We ran r²SCAN on PtK₂As₂ [Cmcm] and found that its compression modulus is 23 GPa.
When rhombohedral BaTiO3 [R3m] is calculated with r²SCAN, the compression modulus is 115 GPa. As measured, it has a bulk modulus of 124 GPa (rhombohedral perovskite, 175 K, high-pressure neutron powder diffraction).
When rhombohedral Al4C3 [R-3m] is calculated with r²SCAN, the compression modulus is 171 GPa. As measured, Al4C3 (R-3m) has a bulk modulus of 233 GPa.
When Zr₉C₄O₂ [P3̄c1] is calculated with r²SCAN, the compression modulus is 181 GPa.
When Na₂K₂OBr₂ [I4/mmm] is calculated with r2SCAN+rVV10, the compression modulus is 25 GPa.
When Cr₂Na₂O₇ [P1̄] is calculated with r²SCAN, the compression modulus is 24 GPa.
We ran r2SCAN+rVV10 on Rh₃SrGe₂ [P6/mmm] and found that its compression modulus is 150 GPa.
We ran r²SCAN on Rh₅Sr₂B₄ [Fmmm] and found that its compression modulus is 162 GPa.
We ran r²SCAN on Ni₃Sr [P6₃/mmc] and found that its compression modulus is 78 GPa.
We ran r2SCAN+D4 on 1T-TiTe2 [P-3m1] and found that its compression modulus is 28 GPa. As measured, it has a bulk modulus of 28.6 GPa (1T, CdI2-type trigonal, powder, high-pressure synchrotron XRD).
When NiNbAs [Pnma] is calculated with r²SCAN, the compression modulus is 201 GPa.
When HfLi₄Te₄ [I4̄2m] is calculated with r2SCAN+rVV10, the compression modulus is 20 GPa.
We ran r²SCAN on Pb₃Ca₂O₈ [C2/m] and found that its compression modulus is 101 GPa.
When Al₃Ba₂Si [Pmm2] is calculated with r²SCAN, the compression modulus is 44 GPa.
We ran r²SCAN on tetragonal LaC2 [I4/mmm] and found that its compression modulus is 97 GPa. In experiments on it, the bulk modulus is 76.3 GPa (tetragonal CaC2-type, 300 K, synchrotron powder XRD in diamond anvil cell).
When HfK₂F₆ [C2/c] is calculated with r2SCAN+rVV10, the compression modulus is 53 GPa.
We ran r2SCAN+rVV10 on GeSeS [I212121] and found that its compression modulus is 25 GPa.
When YCl2 [R3m] is calculated with r2SCAN+D4, the compression modulus is 24 GPa.
We ran r2SCAN+rVV10 on RbNa2P [Pmmn] and found that its compression modulus is 17 GPa.
We ran r2SCAN+rVV10 on Zn₁₂Cu₅La₂ [R3̄m] and found that its compression modulus is 101 GPa.
We ran r2SCAN+rVV10 on PtLu₂ [Pnma] and found that its compression modulus is 90 GPa.
We ran r²SCAN on In₂CdRh₄Ti [I4/mmm] and found that its compression modulus is 181 GPa.
When Y4Pt3Ga [Pmm2] is calculated with r²SCAN, the compression modulus is 99 GPa.
We ran r²SCAN on Al₃Cu₂Tb [P6/mmm] and found that its compression modulus is 109 GPa.
We ran r²SCAN on Ca3Ga3NbSi2O14 [P321] and found that its compression modulus is 111 GPa.
We ran r2SCAN+rVV10 on Ca₄NF₅ [Immm] and found that its compression modulus is 76 GPa.
We ran r2SCAN+rVV10 on Ag8Hg16In7NbSe32 [P1] and found that its compression modulus is 43 GPa.
We ran PBEsol on La2SnSb [Cmcm] and found that its compression modulus is 58 GPa.
We ran r²SCAN on ScRh2Sn2 [Pmmn] and found that its compression modulus is 131 GPa.
When In₄AsP₃ [Amm2] is calculated with r²SCAN, the compression modulus is 65 GPa.
We ran r2SCAN+U on orthorhombic TiGd₂O₅ and found that its compression modulus is 142 GPa.
When Ba₂O₂F₂ [C2/m] is calculated with r²SCAN, the compression modulus is 67 GPa.